rhombohedral Bi₂Te₃ (R3̄m), -1.5% biaxial strain in the (0001) plane by DFT-LDA (remark: doubtful: the gap is so narrow that the bands may be inverted) -> mean electron effective mass 0.08 m_e; vs measured: unstrained Bi2Te3 (tetradymite, R-3m): electron mass = 0.58 m_e (density-of-states)
orthorhombic NbPb₂LaO₆ (Amm2), -0.75% biaxial strain in the (001) plane by DFT (PBE) -> calculated smallest direct gap 2.910 eV
trigonal Sc₂Ge₂Te₅ (P3̄m1), -2% biaxial strain in the (0001) plane by rVV10 -> volume 29.0 Å³/atom
tetragonal GaScP₂O₈ (P4̄), +2% biaxial strain in the (001) plane, other dimensions held by DFT (PBE) (remark: doubtful: it includes the strain energy of another functional's geometry) -> energy relative to the unstrained cell -1.578 meV/atom
tetragonal Sn₂ZrBa₃O₉ (P4/mmm), at 6 GPa by HSE06@PBE -> calculated band gap 3.59 eV
rock-salt HfN (Fm3̄m), on the lattice of ScN by PW91 -> density of states within about 0.2 eV of the Fermi level 0.307 states/eV per atom, mean Fermi velocity 10.78 10⁵ m/s, shear modulus (Hill average) 163.8 GPa, Young's modulus (Hill average) 413.8 GPa, elastic constant C11 637.8 GPa, elastic constant C12 118.2 GPa; vs measured: unstrained HfN (Fm-3m): C12 = 119 GPa (295 K, neutron scattering); unstrained HfN (NaCl type, Fm-3m): Young's modulus = 464 GPa; unstrained HfN (cubic, Fm-3m): shear modulus = 202 GPa; unstrained HfN (rock salt, Fm-3m): C11 = 679 GPa
hexagonal Pd₃Ir (P6̄m2), at 2 GPa by DFT-LDA -> density of states at the Fermi level 1.740 states/eV per atom
SnGeTe2, sheet, +2% biaxial strain in its plane by DFT-LDA (remark: doubtful) -> electron affinity 3.55 eV
monoclinic NbTaHfSi₆ (P2) by MACE-MPA-0 (machine-learned potential) -> shear modulus (Hill average) 122.9 GPa, Young's modulus (Hill average) 309.0 GPa, Poisson's ratio (Hill average) 0.257, longitudinal speed of sound in a polycrystal 7.028 km/s, transverse speed of sound in a polycrystal 4.020 km/s, elastic Debye temperature 538.5 K
orthorhombic SiO₂ (C222₁), +2% uniaxial strain along [001] by non-SCC DFTB (tight binding) -> volume 14.2 Å³/atom; vs measured: unstrained SiO2 (C2221): volume = 15.08 Å³/atom (diffraction)
HfVSe4 (P-3m1), +2% biaxial strain in the (0001) plane by PBE+D3(BJ) -> strain normal to the (0001) plane -1.216 %
rhombohedral AlGaIn₂P₄ (R3m) by PBE+D3(BJ) -> formation energy -0.35 eV/atom
monoclinic Sc₂Cu₂S₃Se (C2), -3% uniaxial strain along [100] by DFT (PBEsol) (remark: doubtful) -> uniaxial stress, positive in tension -0.787 GPa
tetragonal TaLuN₂F₂ (P4̄m2) by rSCAN -> calculated smallest direct gap 2.655 eV
monoclinic SnSiO₄ (P2), +1.6% biaxial strain in the (100) plane, other dimensions held by DFT (PBE) -> calculated band gap 2.03 eV
tetragonal HfZrPb₂O₆ (P4mm) by DFT (PBE) -> density 8.792 g/cm³, mean distance to the nearest neighbour 2.153 Å, lattice constant a 4.155 Å, lattice constant c 8.534 Å